* matlockite-type CaHCl, point defect O_Cl, 1 in every 16 substituted: HSE06 substitution energy 2.07 eV
* tetragonal Nb2MoGa2 (P4/mbm): SevenNet-0 (machine-learned potential) elastic constant C44 66.72 GPa, Poisson's ratio (Hill average) 0.434
* trigonal YSc2S3 (P-3m1): SOGGA (remark: doubtful: it includes the strain energy of another functional's geometry) formation energy -2.01 eV/atom
* hexagonal TaSn2(0001) surface (P6222), 4.9 Å thick film: HSE06 computed band gap 0.00 eV
* Ti6Ga2C (Fm-3m): PBEsol density of states within about 0.4 eV of the Fermi level 1.075 states/eV per atom, spin polarisation near the Fermi level -2.49 %, largest spin moment on one atom 0.156 μB
* TaWS3Te (P1), neutral Te-on-Ta antisite (6-fold site), 24-atom cell: r²SCAN+rVV10 mean outward shift of the defect site's first shell of neighbours 0.138 Å, largest shift of a host atom 0.203 Å
* orthorhombic Li2TaVS4 (Amm2): MACE-MPA-0 (machine-learned potential) volume 15.7 Å³/atom
* Ag3PO4 (R3c): r2SCAN volume 13.6 Å³/atom; vs expt.: Ag3PO4 (P-43n): volume 13.68 Å³/atom (diffraction)
* Rb2PdI6 (I4/m): HSE06 lattice constant a 7.974 Å, lattice constant c 11.77 Å, density 4.611 g/cm³, mean distance to the nearest neighbour 2.940 Å, shortest distance between two atoms 2.679 Å
* rhombohedral AgInSe2 (R-3m), point defect Pb_Ag, 1 in every 7 substituted: r2SCAN substitution energy -0.83 eV
* monoclinic SrMoO4 (C2/c), point defect Au_Mo, 1 in every 4 substituted: r2SCAN net spin moment of the cell 3 μB, largest spin moment on one atom 0.619 μB
* monoclinic Sc3HfO (Cm): PBEsol bulk modulus 94 GPa